First-principles data

crystal, symmetry, functional, V/N [Å3/atom], lab value
Cd3Cs2S5, "C2, monoclinic", r²SCANh, 30, -
Si2O3Se, "Cm, monoclinic", r²SCAN+rVV10, 18, -
Cu2TiO3, Pccm, DFT-r2SCAN, 15, -
Ca2As2O7, P21/c, DFT-r2SCAN, 14, -
ZnSrSi, "P6_3/mmc, hexagonal", DFT-r2SCAN, 24, -
Ac2HfO5, Pnma, DFT-r2SCAN, 17, -
PaAg2KTe4, "C2/m, monoclinic", DFT-r2SCAN, 33, -
CaGa4, C2/m, DFT-r2SCAN, 20, -
Ge17Se2, "R-3m, rhombohedral", r²SCAN+rVV10, 23, -
Al2MgTe4, "P-3m1, trigonal", DFT-r2SCAN, 32, -
Bi2Th, "P4/nmm, tetragonal", r²SCAN+rVV10, 32, volume = 31.27 Å³/atom (diffraction)
dilithium imide, "Pnma, orthorhombic", DFT-HSE06, 8, -
TaLaN2, "R-3m, rhombohedral", DFT-r2SCAN, 13, -
Ti(HPO4)2·H2O, P21/c, r²SCAN+rVV10, 10, volume = 10.18 Å³/atom (diffraction)
LHO, "P2_1, monoclinic", DFT-HSE06, 14, -
Al6Be2Os3Sc, "P6/mmm, hexagonal", DFT-r2SCAN, 14, -
Nb2Se, "P4/nmm, tetragonal", vdW-DF-cx, 18, Nb2Se (C2/m): volume = 18.51 Å³/atom (diffraction)
Cd2O4C, "Pnma, orthorhombic", DFT-HSE06, 13, -
MgIn8, I4/mmm, DFT (LDA), 24, -
Bi2ZnO4, P4/ncc, DFT-HSE06, 16, -
TiHg2Te4, "I-4, tetragonal", r²SCAN+rVV10, 33, -
Al11Rb3O18, "C2/m, monoclinic", r²SCAN+rVV10, 12, -
SnLa3CsTe3, "Pmmn, orthorhombic", r²SCAN+rVV10, 39, -
Sc6Cs2S9, "P-31m, trigonal", r²SCAN+rVV10, 24, -